YInTe3 (Ama2)
functional: G₀W₀@r²SCAN
electrons' onset of fast impact ionisation by G0W0: 5.05 eV
calculated band gap by G0W0, as the ionisation rates use it: 1.80 eV
holes' onset of fast impact ionisation by G0W0: 4.7 eV
lifetime of electrons 15 eV above the conduction bottom by G0W0: 0.51 fs

Al2SiTe (I-42d)
functional: G₀W₀@r²SCAN
electrons' onset of fast impact ionisation by G0W0: 4.87 eV
calculated band gap by G0W0, as the ionisation rates use it: 1.85 eV
holes' onset of fast impact ionisation by G0W0: 4.4 eV
lifetime of electrons 15 eV above the conduction bottom by G0W0: 0.43 fs

SnGe2O6 (C2/c)
functional: G₀W₀@r²SCAN
electrons' onset of fast impact ionisation by G0W0: 14.05 eV
calculated band gap by G0W0, as the ionisation rates use it: 5.15 eV
holes' onset of fast impact ionisation by G0W0: 16.8 eV
lifetime of electrons 15 eV above the conduction bottom by G0W0: 5.40 fs

AuAsS (Pca21)
functional: G₀W₀@r²SCAN
electrons' onset of fast impact ionisation by G0W0: 3.55 eV
calculated band gap by G0W0, as the ionisation rates use it: 0.90 eV
lifetime of electrons 15 eV above the conduction bottom by G0W0: 0.53 fs

MoSb14O24 (P1)
functional: G₀W₀@r²SCAN
electrons' onset of fast impact ionisation by G0W0: 7.35 eV
calculated band gap by G0W0, as the ionisation rates use it: 5.13 eV
holes' onset of fast impact ionisation by G0W0: 8.1 eV
lifetime of electrons 15 eV above the conduction bottom by G0W0: 0.92 fs

skutterudite Sn3Ir2Se3 (R-3)
functional: G₀W₀@r²SCAN
electrons' onset of fast impact ionisation by G0W0: 4.04 eV
calculated band gap by G0W0, as the ionisation rates use it: 1.07 eV
holes' onset of fast impact ionisation by G0W0: 4.1 eV
lifetime of electrons 15 eV above the conduction bottom by G0W0: 0.59 fs

Sr3SiO (Pnma)
functional: G₀W₀@r²SCAN
electrons' onset of fast impact ionisation by G0W0: 3.69 eV
calculated band gap by G0W0, as the ionisation rates use it: 0.95 eV
holes' onset of fast impact ionisation by G0W0: 6.4 eV
lifetime of electrons 15 eV above the conduction bottom by G0W0: 0.33 fs
measured: optical gap = 0.84 eV (from a Tauc plot for a direct gap, at room temperature, by diffuse reflectance, on a pressed powder)

Bi2Sn2Te5 (P-3m1)
functional: G₀W₀@r²SCAN
electrons' onset of fast impact ionisation by G0W0: 3.26 eV
calculated band gap by G0W0, as the ionisation rates use it: 0.75 eV
holes' onset of fast impact ionisation by G0W0: 3.1 eV
lifetime of electrons 15 eV above the conduction bottom by G0W0: 0.43 fs

MoSeS (P-3m1)
functional: G₀W₀@r²SCAN
electrons' onset of fast impact ionisation by G0W0: 3.88 eV
calculated band gap by G0W0, as the ionisation rates use it: 1.21 eV
holes' onset of fast impact ionisation by G0W0: 4.2 eV
lifetime of electrons 15 eV above the conduction bottom by G0W0: 0.49 fs
measured: MoSeS (P3m1): optical gap = 1.78 eV (film, 1 layer, 0 K, photoluminescence of the neutral exciton)

BaTiF6 (R-3m)
functional: G₀W₀@r²SCAN
electrons' onset of fast impact ionisation by G0W0: 12.24 eV
calculated band gap by G0W0, as the ionisation rates use it: 8.64 eV
lifetime of electrons 15 eV above the conduction bottom by G0W0: 5.32 fs

ZrGeTe3 (Pnma)
functional: G₀W₀@r²SCAN
electrons' onset of fast impact ionisation by G0W0: 3.12 eV
calculated band gap by G0W0, as the ionisation rates use it: 0.31 eV
holes' onset of fast impact ionisation by G0W0: 2.8 eV
lifetime of electrons 15 eV above the conduction bottom by G0W0: 0.44 fs

InAl2N3 (Cmc21)
functional: G₀W₀@r²SCAN
electrons' onset of fast impact ionisation by G0W0: 10.19 eV
calculated band gap by G0W0, as the ionisation rates use it: 3.96 eV
holes' onset of fast impact ionisation by G0W0: 11.7 eV
lifetime of electrons 15 eV above the conduction bottom by G0W0: 1.43 fs

zircon-type ScPO4
functional: G₀W₀@r²SCAN
electrons' onset of fast impact ionisation by G0W0: 9.88 eV
calculated band gap by G0W0, as the ionisation rates use it: 8.02 eV
holes' onset of fast impact ionisation by G0W0: 18.7 eV
lifetime of electrons 15 eV above the conduction bottom by G0W0: 1.56 fs
measured: band gap = 7.2 eV

InGa2Te3 (C2/m)
functional: G₀W₀@r²SCAN
electrons' onset of fast impact ionisation by G0W0: 4.65 eV
calculated band gap by G0W0, as the ionisation rates use it: 1.80 eV
holes' onset of fast impact ionisation by G0W0: 4.1 eV
lifetime of electrons 15 eV above the conduction bottom by G0W0: 0.49 fs

SbAsSe3 (P21/c)
functional: G₀W₀@r²SCAN
electrons' onset of fast impact ionisation by G0W0: 5.08 eV
holes' onset of fast impact ionisation by G0W0: 3.7 eV
lifetime of electrons 15 eV above the conduction bottom by G0W0: 0.50 fs
calculated band gap by G0W0, as the ionisation rates use it: 1.89 eV

AlSiCN (Pmn21)
functional: G₀W₀@r²SCAN
electrons' onset of fast impact ionisation by G0W0: 9.03 eV
calculated band gap by G0W0, as the ionisation rates use it: 4.53 eV
holes' onset of fast impact ionisation by G0W0: 7.6 eV
lifetime of electrons 15 eV above the conduction bottom by G0W0: 1.10 fs

MgCdSn2P4 (I-4)
functional: G₀W₀@r²SCAN
electrons' onset of fast impact ionisation by G0W0: 5.24 eV
calculated band gap by G0W0, as the ionisation rates use it: 1.78 eV
holes' onset of fast impact ionisation by G0W0: 3.9 eV
lifetime of electrons 15 eV above the conduction bottom by G0W0: 0.46 fs

HgP2 (P-3m1)
functional: G₀W₀@r²SCAN
electrons' onset of fast impact ionisation by G0W0: 3.74 eV
calculated band gap by G0W0, as the ionisation rates use it: 0.64 eV
lifetime of electrons 15 eV above the conduction bottom by G0W0: 0.46 fs

spinel Lu2MgS4
functional: G₀W₀@r²SCAN
electrons' onset of fast impact ionisation by G0W0: 8.22 eV
calculated band gap by G0W0, as the ionisation rates use it: 3.70 eV
holes' onset of fast impact ionisation by G0W0: 11.5 eV
lifetime of electrons 15 eV above the conduction bottom by G0W0: 0.72 fs

2H-SiC (P63mc)
functional: G₀W₀@r²SCAN
electrons' onset of fast impact ionisation by G0W0: 8.82 eV
calculated band gap by G0W0, as the ionisation rates use it: 3.52 eV
holes' onset of fast impact ionisation by G0W0: 7.3 eV
lifetime of electrons 15 eV above the conduction bottom by G0W0: 1.02 fs
measured: band gap = 3.2 eV (2H)

MgAs2O6 (P-31m)
functional: G₀W₀@r²SCAN
electrons' onset of fast impact ionisation by G0W0: 14.7 eV
calculated band gap by G0W0, as the ionisation rates use it: 6.20 eV
holes' onset of fast impact ionisation by G0W0: 9.6 eV
lifetime of electrons 15 eV above the conduction bottom by G0W0: 7.82 fs

MgSb2Te4 (R-3m)
functional: G₀W₀@r²SCAN
electrons' onset of fast impact ionisation by G0W0: 3.85 eV
calculated band gap by G0W0, as the ionisation rates use it: 0.85 eV
holes' onset of fast impact ionisation by G0W0: 3.3 eV
lifetime of electrons 15 eV above the conduction bottom by G0W0: 0.43 fs

Zn2SeS (P-4m2)
functional: G₀W₀@r²SCAN
electrons' onset of fast impact ionisation by G0W0: 8.32 eV
calculated band gap by G0W0, as the ionisation rates use it: 3.14 eV
holes' onset of fast impact ionisation by G0W0: 12.7 eV
lifetime of electrons 15 eV above the conduction bottom by G0W0: 0.70 fs

orthorhombic black P
functional: G₀W₀@r²SCAN
electrons' onset of fast impact ionisation by G0W0: 4.3 eV
calculated band gap by G0W0, as the ionisation rates use it: 0.70 eV
holes' onset of fast impact ionisation by G0W0: 4.6 eV
lifetime of electrons 15 eV above the conduction bottom by G0W0: 0.45 fs
measured: band gap = 0.3 eV (orthorhombic layered black phosphorus, electrical measurements)

1T-SnSe2 (P-3m1)
functional: G₀W₀@r²SCAN
electrons' onset of fast impact ionisation by G0W0: 4.19 eV
calculated band gap by G0W0, as the ionisation rates use it: 1.47 eV
holes' onset of fast impact ionisation by G0W0: 2.5 eV
lifetime of electrons 15 eV above the conduction bottom by G0W0: 0.61 fs
measured: band gap = 1.0 eV

rutile SnO2 (P42/mnm)
functional: G₀W₀@r²SCAN
electrons' onset of fast impact ionisation by G0W0: 12.92 eV
calculated band gap by G0W0, as the ionisation rates use it: 3.41 eV
holes' onset of fast impact ionisation by G0W0: 7.7 eV
lifetime of electrons 15 eV above the conduction bottom by G0W0: 5.74 fs
measured: band gap = 3.6 eV (tetragonal)

Ag2HgSiSeS3 (Pmn21)
functional: G₀W₀@r²SCAN
electrons' onset of fast impact ionisation by G0W0: 6.82 eV
holes' onset of fast impact ionisation by G0W0: 5.1 eV
lifetime of electrons 15 eV above the conduction bottom by G0W0: 0.69 fs
calculated band gap by G0W0, as the ionisation rates use it: 1.53 eV

Cs2NaSbBr6 (Fm-3m)
functional: G₀W₀@r²SCAN
electrons' onset of fast impact ionisation by G0W0: 6.55 eV
calculated band gap by G0W0, as the ionisation rates use it: 4.29 eV
holes' onset of fast impact ionisation by G0W0: 8.7 eV
lifetime of electrons 15 eV above the conduction bottom by G0W0: 1.30 fs

α-HgS
functional: G₀W₀@r²SCAN
electrons' onset of fast impact ionisation by G0W0: 5.84 eV
calculated band gap by G0W0, as the ionisation rates use it: 2.37 eV
lifetime of electrons 15 eV above the conduction bottom by G0W0: 0.60 fs
measured: band gap = 2.0 eV (hexagonal, 300 K)

rutile-type ZrO2 (P42/mnm)
functional: G₀W₀@r²SCAN
electrons' onset of fast impact ionisation by G0W0: 8.49 eV
calculated band gap by G0W0, as the ionisation rates use it: 5.69 eV
holes' onset of fast impact ionisation by G0W0: 16.5 eV
lifetime of electrons 15 eV above the conduction bottom by G0W0: 1.13 fs
measured: ZrO2 (phase not stated): band gap = 5.8 eV

In3GaO6 (R-3)
functional: G₀W₀@r²SCAN
electrons' onset of fast impact ionisation by G0W0: 11.26 eV
calculated band gap by G0W0, as the ionisation rates use it: 3.38 eV
holes' onset of fast impact ionisation by G0W0: 11.5 eV
lifetime of electrons 15 eV above the conduction bottom by G0W0: 2.94 fs